First-principles data

crystal	space group	system	theory	remark	result	expt.
A15 V3Ga	Pm-3n	-	DFT-LDA	-	near-Fermi-level density of states (DOS, window half-width ≈ 0.2 eV) 1.837 states/eV per atom	-
rhombohedral FeBiO₃	R3c	ferromagnetic	LDA+U	-	largest local spin magnetic moment μ_spin 4.317 μ_B	FeBiO3 (R3c): ordered moment = 3.8 μB (for Fe, approximate)
tetragonal CdSiP₂	P4̄m2	under 2 GPa	MACE-MPA-0 (machine-learned potential)	-	lowest ω_opt(Γ) (< 0 if imaginary) 70.49 1/cm	-
tetragonal PtS	-	-	DFT (r2SCAN)	doubtful	theoretical direct gap E_g,dir 0.789 eV	optical gap = 0.8 eV (300 K, direct)
Ba2Au3Sb3O8	R32	-	MACE-MPA-0 (machine-learned potential)	-	volume 17 Å^3/atom	-
rhombohedral Bi₂Pt₂ZrSr	R3m	+2.25% biaxial strain parallel to (0001)	DFT (PBEsol)	-	volume 26 Å^3/atom	-
cubic Sr₄GeBr₄	P4̄3m	-	PBE+D3(BJ)	-	formation energy per atom -1.5 eV atom⁻¹	-
ZnCdTe2	P-4m2	-	DFT (PBEsol)	without LO-TO splitting	highest phonon wavenumber at q = 0 (without LO–TO splitting) 173 1/cm	-
ordered MoS₁.₅Se₀.₅	-	2D slab, biaxially strained in plane by +1.2%	HSE06@PBE	doubtful	E_vac − E_CBM 4.2 eV	-
cubic PdSi	P2₁3	lattice parameters set to NiSi values	DFT (PBEsol)	-	average distance from each atom to its closest neighbor 2.385 angstrom; average distance from the Pd site to its 7 nearest neighbors 2.396 angstrom	-
cassiterite (SnO₂)	-	-2% [001] uniaxial strain	DFT-LDA	without LO-TO splitting	highest phonon wavenumber at q = 0 (without LO–TO splitting) 748 1/cm	unstrained SnO2 (rutile (cassiterite), P42/mnm): highest zone-centre phonon = 773 cm⁻¹ (Raman)
Y2InGaO6	P-6m2	-	MS2	doubtful: it includes the strain energy of another functional's geometry	formation energy per atom -2.7 eV atom⁻¹	-